Simulation summary

formula, symmetry, experiment, theory, compression modulus [GPa]
CsLuY₂Zr₂N₆, P3̄m1, -, DFT-PBEsol, 149
BiAlTeO6, P-31c, -, DFT (r2SCAN), 155
CaRhTeO₆, P312, -, DFT (r2SCAN), 112
Ru₄GaAl₄Ge, Pmm2, -, DFT (r2SCAN), 198
α-silver orthovanadate, -, -, DFT (r2SCAN), 71
Ga₂AlN₃, Imm2, -, r2SCAN+rVV10, 204
YBiAl₂O₆, Pmc2₁, -, DFT (r2SCAN), 200
Ti₅CuSb₃, P6₃/mcm, -, DFT-PBEsol, 133
lithium carbide, Cmce, "Li2C2 (Immm): bulk modulus = 39 GPa (powder, synchrotron XRD in a diamond anvil cell)", DFT (r2SCAN), 42
DyTm3O6, R3, -, DFT (r2SCAN), 162
Cs₂La₆Au₃Te₁₂, Cmcm, -, DFT (r2SCAN), 28
HfSi₂N₄, R3̄m, -, DFT (r2SCAN), 99
BaAlSi, P63/mmc, -, DFT (r2SCAN), 52
NiIn₃V₄O₁₆, P1̄, -, r2SCAN+U, 87
Cd₃BeO₄, Pnma, -, DFT (r2SCAN), 114
MgHfSe₃, R3̄, -, r2SCAN+rVV10, 68